crystal  space group  case  method  remark  result  lab value
Nd2MgNiO6  R-3  temperature: 300  Boltzmann equation in the hybrid HSE06  -  orientation-averaged phonon thermal conductivity at room temperature calculated with the HSE06 hybrid functional 2.34 W/m·K; lowest directional lattice thermal conductivity at room temperature from the Boltzmann transport equation with HSE06 2.22 W/m·K; max/min LTC anisotropy at room temperature (DFT-HSE06 + BTE) 1.16; HSE06 average phonon linewidth-to-frequency ratio at room temperature 3.8 %; off-diagonal fraction κ$_{OD}$/κ$_L$ at room temperature from phonon Boltzmann transport at the HSE06 level 16.23 %  -
Th3SnC  Cmcm  -  r2SCAN meta-GGA  -  G-modulus 38 GPa; tensile modulus 100 GPa  -
Pd$_4$ErCa$_3$  P4/mmm, #123  -  r2SCAN meta-GGA  -  average volume per atom 21.4 Å³/atom  -
MgGeAs2  I-42d  -  r2SCAN+rVV10 with independent particles and HSE06's gap  -  difference in optical absorption threshold between polarizations 0.22 eV; high-frequency dielectric constant ε$_∞$ in the independent-particle approximation 9.78; theoretical maximum solar cell efficiency for a film 500 nm thick 25.5 %; α(589 nm) 3.85 per μm  -
La$_4$S$_3$  I$\bar{4}$3d, #220  -  r2SCAN meta-GGA  -  average volume per atom 24.6 Å³/atom  -
AlCdSbS  R3m, #160  -  r2SCAN+rVV10  -  phonon thermal conductivity κ$_{ph}$ in the direction where it is highest, from the Boltzmann equation with r2SCAN at room temperature 10.48 W/m·K  -
BiK$_3$As$_6$Se$_{12}$  P$\bar{3}$, #147  -  r2SCAN+rVV10  -  G-modulus 12 GPa; tensile modulus 29 GPa  -
V$_2$NaO$_5$  Pmmn, #59  -  r2SCAN+U  -  ρ$_{calc}$ 3.49 g/cm^3; formation energy with respect to competing phases -4 meV/atom  V2NaO5 (α', Pmn21): density 3.42 g/cm³ (directly measured density)
low-temperature tetragonal CoLa$_2$O$_4$  -  -  r2SCAN meta-GGA  -  site magnetic moment (max.) 2.38 Bohr magnetons; J$_s$ 0.00 T; ferromagnetic stabilization energy relative to the lowest competing magnetic order -101 meV per magnetic atom  CoLa2O4 (Cmce): ordered moment 2.9 μB (for Co)
ThOSe  P4/nmm  -  r2SCAN+rVV10  -  B$_0$ 130 GPa  -
AgAsSe  Pnma, #62  -  r2SCAN meta-GGA  -  ρ$_{calc}$ 5.66 g/cm^3; formation energy with respect to competing phases 31 meV/atom; E$_{coh}$ per atom 2.84 eV/atom; Fermi-level density of states 0.07 per eV per atom  -
Be$_2$AuRu(110) surface  Fm$\bar{3}$m, #225  -  r2SCAN+rVV10  -  surface energy γ 2.54 J m⁻²  -
M'-type yttrium orthotantalate  -  -  HSE06 hybrid DFT  -  calculated min. direct gap 6.13 eV; calculated band gap with SOC 5.68 eV  band gap 5.1 eV (powder, absorption edge and luminescence excitation); YTaO4 (C2/c): band gap 5.0 eV (transmittance)
rhombohedral MoLu$_6$O$_{12}$  -  temperature: 900, bands: hse06, carriers: electrons, doping: 19  perturbation theory (r2SCAN)  -  ε$_∞$ (AMSET input) 4.7  -
calcium magnesium orthosilicate olivine  -  -  derived from AMSET without the carriers' screening of phonons (r2SCAN's bands fitted to HSE06's, with spin-orbit coupling), and from the phonons' Boltzmann equation (r2SCAN)  -  dimensionless figure of merit at 600 K, optimised over electron concentration, with the phonon thermal conductivity scaled from 300 K 0.0238  -
In$_2$Hg$_2$Na(001) surface  I4/mmm, #139  -  r2SCAN meta-GGA  -  surface energy γ 0.48 J m⁻²  -
PtBaLi$_2$  Pmmn, #59  -  r2SCAN, from the Fermi surface  -  direction-averaged plasma frequency 2.26 eV  -
Co$_3$GdB$_2$  P6/mmm, #191  -  r2SCAN meta-GGA  -  ΔE$_f$ -0.37 eV/atom  -
CsCuZrS3  Cmcm  -  r2SCAN meta-GGA  -  ρ$_{calc}$ 4.40 g/cm^3; formation energy with respect to competing phases -100 meV/atom; E$_{coh}$ per atom 4.68 eV/atom  -
potassium molybdate(VI)  C2/m, #12  -  AMSET without the carriers' screening of phonons (r2SCAN's bands fitted to HSE06's, with spin-orbit coupling)  -  n-type carrier mobility at 900 K computed with AMSET 0.0 cm²/Vs; (S²σ)_max (n-type, T = 900 K, AMSET) 0.3 μW/(cm K²); n-type Seebeck coefficient S (10¹⁹ cm⁻³, 900 K, AMSET) -568 μV K⁻¹; zT_max (n-type, 900 K, assumed κ$_{lat}$) 0.02; electron mobility μ$_e$ at 900 K along the second-highest-mobility axis (AMSET) 0.0 cm²/Vs; Fröhlich scattering rate for electrons in the pristine material at 900 K 3105.6 per ps  -
Ba3Bi5O12  Ia-3d  -  HSE06 hybrid DFT  -  calculated bandgap energy 0.00 eV  -
dipotassium trimolybdate  C2/c, #15  -  r2SCANh  -  calculated bandgap energy 4.66 eV  -
Zn$_5$Cu  P$\bar{6}$2m, #189  -  r2SCAN+rVV10  -  ρ$_{calc}$ 8.18 g/cm^3; formation energy with respect to competing phases -1 meV/atom; E$_{coh}$ per atom 2.16 eV/atom; Fermi-level density of states 0.16 per eV per atom  -
Ti2NbBi  P42/mmc  -  r2SCAN+rVV10  -  ΔE$_f$ -0.13 eV/atom  -
ordered Cd$_{0.8}$Zn$_{0.2}$Te  R3m, #160  temperature: 300, mass of: Zn, mass: 200.6  Boltzmann equation in r2SCAN+rVV10, with Zn's mass set to 200.6  -  relative coherence contribution to the lattice thermal conductivity at room temperature (BTE, r2SCAN, one element's mass changed) 3.11 %; Γ$_{4ph}$/Γ$_{total}$ of heat-carrying phonons at room temperature (r2SCAN, BTE, mass of one element changed) 30.6 %; mean free path Λ$_{50}$ at which the normalized cumulative κ$_{lat}$ reaches 0.5 (r²SCAN BTE, one element's mass modified, T = 300 K) 97.2 nm; κ$_L$ along a at room temperature (BTE, r2SCAN, one element's mass modified) 3.45 W/m·K; b-axis lattice thermal conductivity at room temperature (BTE, r2SCAN) with the atomic mass of one element changed 3.45 W/m·K; lattice thermal conductivity along the c axis at room temperature (BTE, r2SCAN, one element's mass modified) 3.23 W/m·K  -
Ge$_3$AsP$_2$  C2/m, #12  -  r2SCAN+rVV10  -  κ$_{lat}$ along the a axis at room temperature from the phonon Boltzmann equation in r2SCAN 6.97 W/m·K; lattice contribution to the thermal conductivity along b at room temperature (Boltzmann transport, r2SCAN meta-GGA) 38.88 W/m·K; κ$_{ph}$ ∥ c (300 K, BTE, r2SCAN) 9.80 W/m·K; mean free path above which phonons carry half of the heat at room temperature (Boltzmann transport, r²SCAN) 113.5 nm; average LTC at room temperature excluding isotope scattering, from r2SCAN Boltzmann transport calculations 21.69 W/m·K; fractional four-phonon contribution to the inverse lifetime of heat-carrying phonons at room temperature from Boltzmann transport theory at the r2SCAN level 6.0 %  -
Cu$_2$C$_6$N$_5$H$_4$Br(110) surface  Cc, #9  -  r2SCAN+rVV10  -  surface energy γ 0.23 J m⁻²  -
Fe4AlSi3  P4/mmm  -  r2SCAN meta-GGA  -  minimum plasma energy over polarizations 4.42 eV; median-to-maximum ratio of the plasma frequencies along the three principal axes 1; total solar absorptance of a smooth, flat surface 53 %; visible light transmission (VLT) at 10 nm film thickness 24 %; plasmonic quality factor −ε$_1$/ε$_2$ at 633 nm 0.00; optical reflectance for 633 nm light 44 %  -
perovskite calcium ruthenium trioxide  -  -  r2SCAN, with independent particles  -  thin-film extinction coefficient (k) at λ = 365 nm 1.55; n$_{film}$(365 nm) 2.35  -
ordered Hf$_{0.75}$Zr$_{2.25}$O(11$\bar{2}$0) surface  R32, #155  -  r2SCAN meta-GGA  -  surface energy γ 1.95 J m⁻²  -
Ac$_5$GeTe$_4$  I4/m, #87  wavelength: 555, thickness: 200  PBEsol, for the best-conducting or the mean polarisation  above a zero of ε1 at 1.22 eV that is too damped to count  energy of the first plasmon for the polarisation of highest conductivity or averaged over polarisations 10.90 eV  -
Zr$_3$Y$_4$O$_{12}$  P$\bar{1}$, #2  -  DD-RSH-CAM with spin-orbit coupling  -  calculated bandgap energy 7.16 eV  -